{"compound": "BaBr₆V", "space_group": "R3̄, No. 148", "method": "LDA", "net magnetic moment μ [μB/atom]": 0.13}
{"compound": "AlAs₂In₃N₂", "space_group": "P3m1, No. 156", "method": "r2SCAN", "mass density [g cm⁻³]": 5.714, "avg. NN distance rNN [Å]": 2.300, "lattice parameter along the a axis [Å]": 3.790, "unit-cell parameter c [Å]": 12.83, "N-site bond length averaged over the 4 nearest neighbours [Å]": 2.223}
{"compound": "Cd₃Fe₄Ge", "space_group": "P4/mmm, No. 123", "method": "r2SCAN", "remark": "doubtful: it relaxed to a cell whose proportions differ from the given one's by over 8%", "N(E) within ~0.2 eV of EF [states/eV per atom]": 0.506, "electron spin polarization in an energy window around EF [%]": -47.38, "elastic stiffness constant C11 [GPa]": 202.1, "elastic stiffness constant C12 [GPa]": 48.70, "elastic stiffness constant C13 [GPa]": 80.38, "elastic stiffness constant C33 [GPa]": 124.2}
{"compound": "GaN₄ScY₂", "space_group": "C2, No. 5", "method": "PBEsol", "E_form [eV per atom]": -1.39}
{"compound": "Au3Cu", "space_group": "Pm-3m", "system": "-1% biaxial strain in the (111) plane", "observed": "unstrained Au3Cu (Pm-3m): volume = 15.58 Å³/atom (diffraction)", "method": "EAM (force field)", "V/N [Å³ per atom]": 15.2}
{"compound": "zinc(II) sulfide", "space_group": "P3m1, No. 156", "observed": "ZnS (α, hexagonal, P63mc): density = 3.98 g/cm³", "method": "r2SCAN", "lattice parameter along the a axis [Å]": 3.809, "unit-cell parameter c [Å]": 43.60, "mass density [g cm⁻³]": 4.134, "avg. NN distance rNN [Å]": 2.333}
{"compound": "Mo₃Se₈Ta", "space_group": "P3̄m1, No. 164", "method": "rev-vdW-DF2", "E_form [eV per atom]": -0.53}
{"compound": "Mg₃S₄Se₂Zn₃", "space_group": "P3m1, No. 156", "system": "uniaxial [11̄00] strain of -1%", "method": "PBEsol", "orientationally averaged effective hole mass (harmonic average) [m₀]": 0.444, "E(ε) − E(0) [meV atom⁻¹]": 0.487, "uniaxial stress σ (positive in tension) [GPa]": -0.632}
{"compound": "rock-salt yttrium mononitride", "system": "uniaxial [001] strain of +2%", "observed": "unstrained YN (Fm-3m): volume = 14.50 Å³/atom (diffraction)", "method": "r2SCAN", "V/N [Å³ per atom]": 14.8}
{"compound": "NaCl-type indium monotelluride", "observed": "bulk modulus = 69.7 GPa (6-coordinate)", "method": "BEEF-vdW", "bulk modulus [GPa]": 35}
{"compound": "AlSeF", "space_group": "C2/m", "method": "DSH", "calculated smallest direct gap [eV]": 5.504}
{"compound": "C₄H₁₆Cl₄FeN₂", "space_group": "P2₁/c, No. 14", "system": "2 GPa", "observed": "C4H16Cl4FeN2 (P21/c) at ambient pressure: volume = 11.92 Å³/atom (173 K, diffraction)", "method": "rVV10", "V/N [Å³ per atom]": 9.9}